Within r²SCAN, tetragonal NdRh2As2 (space group P4/nmm) is found to have a mass density of 9.15 g/cm^3, an energy above the convex hull of competing phases of 9 meV atom⁻¹ and a density of states at the Fermi level of 0.55 per eV per atom.
rhombohedral LuU2Zr2C5 (space group R-3m) was studied in r²SCAN, where its cell volume per atom equals 14.5 Å³ per atom.
Within r²SCAN+rVV10, the (0001) surface of RbCu2Si (space group P63/mmc) (another cut) is found to have a specific surface energy of 0.71 J m⁻².
Ca3Mg4Ge4 (space group Immm) was studied in r²SCAN, where its net magnetization equals 0.00 μ_B/atom.
Within r²SCAN, orthorhombic RhSn (space group Pnma) is found to have a cell volume per atom of 18.7 Å³ per atom. As measured, RhSn (P213) has a volume of 16.92 Å³/atom (diffraction).
20 nm of Si with 1×10²¹ cm⁻³ As on 1×10¹⁷ cm⁻³ B, after 0.02 s at 1250 °C was studied in r²SCAN solubility by mass action in a pair-diffusion simulation, where its surface concentration of electrically active dopant equals 19.3 10¹⁹ cm⁻³.
SrPdAs (space group P63/mmc) was studied in r²SCAN, where its cell volume per atom equals 23.7 Å³ per atom.
Within r²SCAN, orthorhombic SrPdPb(010) surface (space group Pnma) is found to have a specific surface energy of 0.74 J m⁻².
Within our DFT code (PBEsol), WS2: monolayer WS2 with 1 O and 2 H added, and 2 W removed, structure 94adc2 is found to have an E − E_initial of -2.01 eV.
3C-SiC:NV⁻ (Ge+Ge cap, C back, strain (−2, −2, +0.5)%) was studied in ΔSCF r²SCAN with Berry-phase dipoles, where its linear Stark dipole along the z axis equals 0.899 D.
K2H2TeO5 (space group P-1) was studied in HSE06, where its theoretical lowest direct bandgap equals 4.69 eV.
rhombohedral CaNbN2 (space group R-3m) was studied in GGA-PBE, where its theoretical bandgap energy equals 0.00 eV.
Within r²SCAN, orthorhombic K7AgSc8Cl16F16 (space group Fmm2) is found to have a net magnetization of 0.00 μ_B/atom.
H3CO–Si(O)(O)–Si–NH2 dimers was studied in GGA-PBE, where its destabilisation due to strain and steric congestion equals 0.72 eV per dimer.
Within GGA-PBEsol, triclinic Ga2SiO5 (space group P-1) is found to have a mass density of 5.09 g/cm^3.
tetragonal MgMo2S7 (space group P-421m) was studied in HSE06, where its theoretical bandgap energy equals 2.03 eV.
The (001) surface of TaO(AsO4) (space group P4/n) was studied in r²SCAN+rVV10, where its ionization potential equals 9.32 eV.
WSb2O6 (space group P21/c) was studied in r²SCAN, where its net magnetization equals 0.00 μ_B/atom.
tetragonal RaPd2P2 (space group P4/nmm) was studied in r²SCAN, where its formation enthalpy equals -0.73 eV/atom.
Within r²SCAN+rVV10, RbPaO3 (space group Pm-3m) is found to have a cell volume per atom of 16.7 Å³ per atom.
Within GGA-PBE, the Ni-decorated Σ7(21-30) boundary of Ti is found to have a work per unit area to separate the interface into two free surfaces of 3.32 J m⁻², a ΔE_seg of -0.789 eV per solute, a weakest-bound solute segregation energy of -0.789 eV and a GB expansion of 0.295 Å.
HO–Si(O)(O)–O–Si–OH dimers at +1% strain was studied in Quantum ESPRESSO (PBE, equivalent core), where its right-atom Si 2p BE shift equals 1.95 eV.
trigonal Mg7O6(OH)2 (space group P-3m1) was studied in evGW0 from r²SCAN, where its lowest direct quasiparticle bandgap at the evGW₀ level equals 8.19 eV.
Within GGA-PBEsol, tetragonal AcGaGe (space group I41md) is found to have a mass density of 8.27 g/cm^3 and a density of states at the Fermi level of 0.32 per eV per atom.
Within r²SCAN, rhombohedral AcAgO2 (space group R-3m) is found to have a cell volume per atom of 21.2 Å³ per atom.
tetragonal LaHCl (space group P4/nmm) was studied in r²SCAN, where its cell volume per atom equals 19.4 Å³ per atom.
Within r²SCAN, trigonal BiCuMnO6 (space group P312) is found to have a mass density of 7.32 g/cm^3, an energy above the convex hull of competing phases of 94 meV atom⁻¹, a cohesive energy E_c of 4.08 eV/atom and a density of states at the Fermi level of 0.06 per eV per atom.
Ru: the Ru(0001) surface with 1 C, 1 Ru and 3 H added, structure 17a3e7 was studied in our DFT code (PBEsol), where its E − E_initial equals -0.74 eV.
orthorhombic Li2MgCl4 (space group Imma) was studied in r²SCAN, where its cell volume per atom equals 20.2 Å³ per atom.
tetragonal Ca2Sb (space group I4/mmm) (face: (0 0 1)) was studied in r²SCAN+rVV10, with faces that a learned potential relaxed and DFT didn't, where its E_form of a 5 nm particle from MLFF-relaxed slabs not re-relaxed in DFT equals -0.896 eV/atom.
Within VASP (PBEsol with hybrid band edges), MoSe2 containing 10^15.8 As atoms/cm³, grown at 1100 °C and anion richness 0.7 (0 = anion-poor, 1 = anion-rich) (remark: an upper limit) is found to have a log10 of the compensating charge density in cm⁻³ of 12.
hexagonal ordered Rb0.5Li1.5Pt3 (space group P-62m) was studied in GGA-PBE, where its formation enthalpy equals -0.48 eV/atom.